DFT results

Crystal & Symmetry & Case & Theory & Remark & Result & experimental value \\
\hline
ZnIn2GeO6 & R-3 & Si substituting for Ge, 1 in 4 & PBE0@PBE & - & calculated max. energy gap near EF 3.531 eV; calculated HOMO-LUMO gap 3.531 eV & - \\
ordered Ge0.25Si0.75O2 & No. 71 & Al incorporated on the Si sublattice (site 1 of 2), substituted fraction x = 1/9 & PBEsol+D3(BJ) & - & calculated max. energy gap near EF 3.892 eV; calculated HOMO-LUMO gap 0.000 eV & - \\
ordered GaP0.2As0.8 & No. 8 & neutral vacancy on the Ga sublattice (next to 2 As and 2 P), 30-atom simulation cell & r2SCAN meta-GGA & - & calculated max. energy gap near EF 1.056 eV; calculated HOMO-LUMO gap 0.000 eV & undoped GaP0.2As0.8 (alloy, F-43m): band gap = 1.62 eV (300 K) \\
willemite-II Si3N4 & I-43d & B substituting for Si, 1 in 12 & PW91 & - & calculated max. energy gap near EF 3.693 eV; calculated HOMO-LUMO gap 0.000 eV & undoped Si3N4 (amorphous): band gap = 5.0 eV (stoichiometric) \\
Ga2AlAs3 & P2 & Sb substituting for As (next to 2 Al and 2 Ga), 1 in 12 & DFT (PBE) & - & calculated max. energy gap near EF 0.460 eV; calculated HOMO-LUMO gap 0.460 eV & - \\
CdZn5S6 & P3m1 & neutral S vacancy (site 3 of 6), 36-atom cell & HSE06@PBE & - & calculated max. energy gap near EF 2.389 eV; calculated HOMO-LUMO gap 2.389 eV & - \\
Sn4S7Se & R3m & - & r2SCAN meta-GGA & - & calculated max. energy gap near EF 1.236 eV; calculated HOMO-LUMO gap 1.236 eV & - \\
Bi2FeAlO6 & R3 & Cd substituting for Bi (site 1 of 2), 1 in 8 & DFT (PBEsol) & not the ground state; doubtful: the moment doesn't fit the electron count, so bands are partly filled on this k-mesh & calculated max. energy gap near EF 0.451 eV; calculated HOMO-LUMO gap 0.000 eV & - \\
SnGeSeTe & No. 160 & I incorporated on the Te sublattice, substituted fraction x = 1/7 & optB88-vdW & doubtful: it relaxed to a cell whose proportions differ from the given one's by over 8% & calculated max. energy gap near EF 0.634 eV; calculated HOMO-LUMO gap 0.000 eV & - \\
InAl5PAs5 & Cm & neutral In-on-Al antisite (site 3 of 5), 36-atom cell & AM05 & - & calculated max. energy gap near EF 1.255 eV; calculated HOMO-LUMO gap 1.255 eV & - \\
ordered Ga0.6Al0.4As & No. 160 & P incorporated on the As sublattice (site 1 of 5), substituted fraction x = 1/20 & PBE0@PBE & - & calculated max. energy gap near EF 2.328 eV; calculated HOMO-LUMO gap 2.328 eV & Ga0.6Al0.4As (alloy, F-43m): band gap = 1.92 eV (film, 296 K, band-edge photoluminescence peak energy, composition by AES) \\
stishovite (SiO2) & P42/mnm & under -3.6% of biaxial strain in the (001) plane & PBE0@PBE & - & calculated max. energy gap near EF 8.573 eV; calculated HOMO-LUMO gap 8.573 eV & unstrained SiO2 (P42/mnm): optical gap = 8.75 eV (single crystal, 290 K, optical absorption threshold) \\
InGaAl4As6 & No. 3 & - & DFT (PBEsol) & - & calculated max. energy gap near EF 1.145 eV; calculated HOMO-LUMO gap 1.145 eV & - \\
quartz-type GeO2 & - & neutral vacancy on the Ge sublattice, 27-atom simulation cell & B3LYP & doubtful & calculated max. energy gap near EF 2.816 eV & undoped GeO2 (hexagonal, quartz type, P3121): band gap = 6.6 eV \\
ordered Ge0.2Si0.8C & No. 82 & In incorporated on the Ge sublattice, substituted fraction x = 1/4 & DFT (PBEsol) & - & calculated max. energy gap near EF 1.425 eV; calculated HOMO-LUMO gap 0.000 eV & - \\
6H-SiC & P63mc & N substituting for C (site 2 of 3), 1 in 24 & DFT (PBE) & - & calculated max. energy gap near EF 1.360 eV; calculated HOMO-LUMO gap 0.000 eV & undoped SiC (6H, P63mc): band gap = 3.03 eV \\